Simulation summary

crystal  space group  case  theory  result  experiment
InNiSbZn  P3m1, No. 156  biaxially strained by +1.5% in the (0001) plane, cell otherwise fixed  GGA-PBE  density of electronic states g(E) within roughly 0.2 eV on either side of the Fermi level 0.408 states/eV per atom; average vF 7.480 10⁵ m/s; E(ε) − E(0) 4.439 meV per atom; average in-plane stress (tensile positive) 2.386 GPa  -
Nb3O20TaV4  Pm, No. 6  -  PBE+U  mean atomic volume 17 Å³/atom  -
scandium orthoniobate (ScNbO4)  Cmmm, No. 65  -  PBE+rVV10L  computed band gap Eg 2.0 eV  ScNbO4 (P2/c): optical gap 4.8 eV (from a fit with excitons, not a Tauc plot, at room temperature, by diffuse reflectance, on a powder)
AuCu2I3  P3m1, No. 156  -  GGA-PBEsol  orientationally averaged effective hole mass (harmonic average) 0.301 m0  -